Cs2ZnGe3Te8 (P212121): theory against experiment

### Band gap
| source | value | notes |
|---|---|---|
| experiment | 1.07 eV | orthorhombic |
| PBE0, on the r2SCAN+rVV10 structure | 1.78 eV | calculated |
| vdW-DF2 | 0.29 eV | calculated |
| LDA | 0.30 eV | calculated |
| PBE0 | 2.00 eV | calculated |
| PBE | 0.49 eV | calculated |
| SCAN | 0.68 eV | calculated |
| MS2 | 0.82 eV | calculated |
| PBE+D3 | 0.38 eV | calculated |
| r2SCAN | 0.78 eV | calculated |
| r2SCANh, on the r2SCAN+rVV10 structure | 1.19 eV | calculated |
| HSE06 | 1.33 eV | calculated |
| r2SCAN+D3 | 0.76 eV | calculated |
| PBEsol | 0.36 eV | calculated |
| revPBE+D3 | 0.38 eV | calculated |

### Volume
| source | value | notes |
|---|---|---|
| experiment | 35.86 Å³/atom | 293 K, diffraction |
| PBEsol | 34.84 Å³/atom | calculated |
| HSE06+D3 | 33.92 Å³/atom | calculated |
| LDA | 33.18 Å³/atom | calculated |
| vdW-DF3-opt2 | 35.55 Å³/atom | calculated |
| PBE | 39.81 Å³/atom | calculated |
| PBE+D3 | 35.11 Å³/atom | calculated |
| rVV10 | 37.06 Å³/atom | calculated |
| PBE0 | 39.39 Å³/atom | calculated |
| LAK | 40.21 Å³/atom | calculated |
| r2SCANh | 38.26 Å³/atom | calculated |
| HSE06 | 39.54 Å³/atom | calculated |
| r2SCAN | 38.25 Å³/atom | calculated |
| vdW-DF2 | 41.46 Å³/atom | calculated |
| AM05 | 38.3 Å³/atom | calculated |